DFT results

## ZrSiO4, film, in (001) orientation,, film thickness ~13 Å
r²SCAN+D3(BJ)-ATM results
E_vac − E_CBM: 3.16 eV

## (1 0 0)-oriented perovskite BaZrS3 surface [Pnma], 14.2 Å slab
HSE06@PBE results
E_vac − E_CBM: 4.15 eV

## (0 1 0)-oriented beta-TaNO surface [P21/c], 7.6 Å slab
PBE results
E_vac − E_CBM: 2.61 eV

## SiP2 [Pbam], sheet, 1 layer
r²SCAN+D3(BJ) results
E_vac − E_CBM: 4.07 eV

## 2H-WTe2 [P63/mmc], sheet, 2 layers
RPBE results
E_vac − E_CBM: 3.47 eV

## GaAl3As4 [P-3m1], (11-20) surface, 5.6 Å film
r²SCAN results
E_vac − E_CBM: 5.23 eV

## GaBSb2 [R3m], (11-20) surface, 8.0 Å film
LDA results
E_vac − E_CBM: 4.59 eV

## akimotoite (MgSiO3), (10-11)-oriented surface, 7.8 Å slab
LDA results
E_vac − E_CBM: 2.47 eV

## (0 0 1)-oriented rock-salt LiCl surface, 12.9 Å slab
PBE+D3 results
E_vac − E_CBM: 0.57 eV

## (0 1 0)-oriented Si4CGe3 surface [Cm], 3.7 Å slab
PBEsol results
E_vac − E_CBM: 4.45 eV

## (1 0 0)-oriented AlB2N3 surface [I-4m2], 5.4 Å slab
WC results
E_vac − E_CBM: 3.79 eV

## α-MoO3, two-dimensional crystal, 1-layer-thick film
rev-vdW-DF2 results
E_vac − E_CBM: 7.02 eV
observed: MoO3 (Pnma): electron affinity = 6.4 eV

## CdZnTe2 [I-42d], (110) surface, 8.9 Å film
PBE results
E_vac − E_CBM: 3.68 eV

## (1 0 0)-oriented HgGeSe2 surface [Pmn21], 7.8 Å slab
PW91 results
E_vac − E_CBM: 5.01 eV

## (11-20)-oriented GeSi2 surface [P3m1], 3.9 Å slab, dangling bonds saturated with H
r²SCAN+rVV10 results
E_vac − E_CBM: 2.77 eV

## (10-10)-oriented wurtzite BP surface, 8.3 Å slab
PBEsol results
E_vac − E_CBM: 4.52 eV

## WSeTe [P63mc], sheet, 1 layer
r²SCAN results
remark: doubtful
E_vac − E_CBM: 3.32 eV

## (0 1 0)-oriented monoclinic KO3Cl surface, 11.2 Å slab
optB86b-vdW results
E_vac − E_CBM: 1.75 eV

## (11-20)-oriented 2H-AlP surface, 5.8 Å slab
HSE06@PBE results
E_vac − E_CBM: 4.23 eV

## CdHgZnTe3 [Imm2], (100) surface, 4.5 Å film
LDA results
E_vac − E_CBM: 3.58 eV

## (11-20)-oriented delafossite CuGaO2 surface [R-3m], 4.5 Å slab
PBEsol results
E_vac − E_CBM: 4.14 eV

## SnGeCr2Te6, sheet
SCAN results
remark: doubtful
E_vac − E_CBM: 4.52 eV

## (1 0 0)-oriented tetragonal HfO2 surface, 7.1 Å slab
rev-vdW-DF2 results
E_vac − E_CBM: 2.36 eV
observed: HfO2 (phase not stated): electron affinity = 2.7 eV

## wurtzite ZnO [P63mc], (10-10) surface, 11.2 Å film
PBE+D3+U results
E_vac − E_CBM: 4.64 eV
observed: electron affinity = 4.6 eV ((10-10) face)